{"compound": "BrCl (bromine monochloride)", "space_group": "Cmcm", "method": "PBE0", "theoretical energy gap [eV]": 3.95}
{"compound": "luzonite-type In0.75Ga0.25As", "space_group": "P-43m", "experiment": "In0.75Ga0.25As (alloy, F-43m): band gap 0.57 eV (13 K, photoluminescence)", "method": "LC-ωPBE", "theoretical energy gap [eV]": 4.65}
{"compound": "Ta2RuAl3", "space_group": "P63/mmc", "method": "hybrid DFT (HSE06)", "theoretical energy gap [eV]": 0.00}
{"compound": "Nb5Ag", "space_group": "Cmmm", "method": "vdW-DF", "theoretical energy gap [eV]": 0.00}
{"compound": "Li2InGaSeTe3", "space_group": "P1", "system": "at 6 GPa", "method": "rVV10", "theoretical energy gap [eV]": 0.27}
{"compound": "Pd5Pt", "space_group": "P4/mmm", "method": "HSEsol", "remark": "doubtful: it relaxed to a cell whose proportions differ from the given one's by over 8%", "theoretical energy gap [eV]": 0.00}
{"compound": "TiMoSSe3", "space_group": "P3m1", "system": "+1.6% biaxial (0001) strain at constant perpendicular cell length", "method": "HSE06+D3(BJ)", "theoretical energy gap [eV]": 0.00}
{"compound": "HfZrZn2Cu2Al2", "space_group": "P-4m2", "method": "WC", "theoretical energy gap [eV]": 0.00}
{"compound": "Cd3Zn2SeSTe3", "space_group": "Cm", "method": "hybrid DFT (HSE06)", "theoretical energy gap [eV]": 1.43}
{"compound": "GeSi7", "space_group": "P3m1", "system": "on the lattice of SnSi7", "method": "hybrid DFT (HSE06)", "theoretical energy gap [eV]": 1.05}
{"compound": "LiInO2 (lithium indium oxide)", "space_group": "I-42d", "experiment": "LiInO2 (I41/amd): optical gap 4.0 eV (from a Tauc plot, at an unstated temperature, by diffuse reflectance, on a powder)", "method": "BLYP", "theoretical energy gap [eV]": 1.75}
{"compound": "CaMgSi2P4", "space_group": "I-4", "method": "DFT (LDA)", "theoretical energy gap [eV]": 1.17}
{"compound": "double perovskite Ba2ScSbO6", "system": "+1.5% equibiaxial strain in (001)", "experiment": "unstrained Ba2ScSbO6 (Fm-3m): band gap 4.2 eV (powder, diffuse reflectance)", "method": "r2SCANh+SOC", "theoretical energy gap [eV]": 4.90}
{"compound": "BaMg3Te4", "space_group": "P63/mmc", "method": "hybrid DFT (HSE06)", "theoretical energy gap [eV]": 1.39}
{"compound": "YGa4AlN6", "space_group": "P3m1", "method": "DFT (PBEsol)", "theoretical energy gap [eV]": 1.88}
{"compound": "HgHCl", "space_group": "P1", "method": "r2SCAN50", "theoretical energy gap [eV]": 4.96}
{"compound": "Nb3Mo5", "space_group": "C2", "method": "hybrid DFT (HSE06)", "theoretical energy gap [eV]": 0.00}
{"compound": "InN", "space_group": "F-43m", "experiment": "band gap 0.61 eV (zincblende, direct)", "method": "hybrid DFT (HSE06)", "theoretical energy gap [eV]": 0.53}
{"compound": "Sc2S3 (scandium(III) sulfide)", "space_group": "R-3c", "experiment": "Sc2S3 (Fddd): band gap 2.53 eV (powder, diffuse reflection spectroscopy)", "method": "DFT (PBEsol)", "theoretical energy gap [eV]": 1.43}
{"compound": "In3GaP3Sb", "space_group": "Pmm2", "method": "DFT (r2SCAN)", "theoretical energy gap [eV]": 0.20}
{"compound": "KAuI2 (potassium diiodoaurate)", "space_group": "P63/mmc", "method": "hybrid DFT (HSE06)", "theoretical energy gap [eV]": 4.11}
{"compound": "CsNa2As", "space_group": "R-3m", "method": "SCAN0", "theoretical energy gap [eV]": 1.43}
{"compound": "MnFePtNi3", "space_group": "P4mm", "method": "AM05", "theoretical energy gap [eV]": 0.00}
{"compound": "HfSSe", "space_group": "P3m1", "method": "r2SCAN+D3(BJ)+SOC", "theoretical energy gap [eV]": 0.48}